Formula, Space group, Case, Method, Result, observed
Mg₂RhAl₃, R3̄m, at p = 15 GPa, HSE, calculated band gap 0.00 eV, -
Pd₄Ag₃Al, I4/mmm, -, N12, formation energy -0.32 eV/atom, -
Ca₂NiN₂, C2/m, -0.5% [010] uniaxial strain, GGA-PBEsol, volume 14.6 Å³/atom, "unstrained Ca2NiN2 (I4/mmm): volume 15.56 Å³/atom (297 K, diffraction)"
CaSiN₂, I4̄2d, -, LAK, mean electron effective mass 1.38 m_e, -
Fe₃NiS₆, R3̄, -, r²SCAN, density of states within about 0.2 eV of the Fermi level 0.474 states/eV per atom; spin polarisation near the Fermi level -19.39 %; largest spin moment on one atom 1.545 μB, -
Co₂NiGa, P4/mmm, parallel spins, r²SCAN, net magnetic moment 0.81 μB/atom, -
ZrPtGe, Pnma, (001) in-plane biaxial strain of +0.5%, GGA-PBEsol, volume 16.9 Å³/atom, "unstrained ZrPtGe (Pnma): volume 16.91 Å³/atom (295 K, diffraction)"
MgAg₂SiTe₃S, P1, -, PET-OMat-S (machine-learned potential), shear modulus (Hill average) 13.23 GPa; Young's modulus (Hill average) 35.59 GPa; Poisson's ratio (Hill average) 0.345; longitudinal speed of sound in a polycrystal 3.391 km/s; transverse speed of sound in a polycrystal 1.650 km/s; elastic Debye temperature 179.3 K, -